Computed values

## CoPdPt₂N (P4/mmm, no. 123)
LDA results
formation energy per atom: 0.2 eV per atom

## CoNi₂Al₃ (P4/mmm, no. 123)
r2SCAN results
B0: 183 GPa

## NbW3 (P4/mmm)
PBEsol results
B0: 284 GPa

## Na₂CuNbS₄ (I4̄2m, no. 121)
HSEsol results
calculated direct gap Eg,dir: 2.544 eV
harmonic average of the effective mass of holes over crystal directions: 1.443 mₑ
C11: 49.13 GPa
C12: 33.27 GPa
C13: 32.04 GPa
C33: 64.20 GPa

## Na₃H₂At (I4/mmm, no. 139), -1% biaxial strain in the (001) plane
r2SCAN results
static dielectric constant ε0: 10

## ZrScRh10 (C2/m), -2.25% uniaxial strain along [100], other dimensions held
PET-OMAD-S (machine-learned potential) results
E_strain: 8.398 meV atom⁻¹
uniaxial tensile stress (negative in compression): -8.582 GPa

## Cu2TiP2 (P-3m1)
WC results
cell volume per atom: 14 Å³/atom

## wurtzite GaN (P6₃mc, no. 186)
PBEsol results
cell volume per atom: 11 Å³/atom
experiment: volume 11.52 Å³/atom (diffraction)

## GaO (Imm2, no. 44)
rVV10 results
cell volume per atom: 16 Å³/atom

## Au₃Ag₄ (Immm, no. 71), +3.6% uniaxial strain along [010], other dimensions held
r2SCAN results
density of states N(E) averaged over approximately EF ± 0.2 eV: 0.236 states/eV per atom
E_strain: 9.597 meV atom⁻¹
uniaxial tensile stress (negative in compression): 4.740 GPa

## 9R-BaRuO₃, -1.6% uniaxial strain along [0001]
r2SCAN results
cell parameter a: 5.777 Å
c-axis length: 21.21 Å
density: 6.982 g/cm³
mean nearest-neighbor separation: 2.166 Å
shortest Ru nearest-neighbour distance: 1.965 Å
maximum distance from Ru to its first-shell neighbors: 2.000 Å
experiment: unstrained BaRuO3 (R-3m): a = 5.755, c = 21.621 Å (diffraction)

## Pt₇Ni₂ (P3̄1m, no. 162), at 7.5 GPa
HSE06 results
calculated band gap: 0.0 eV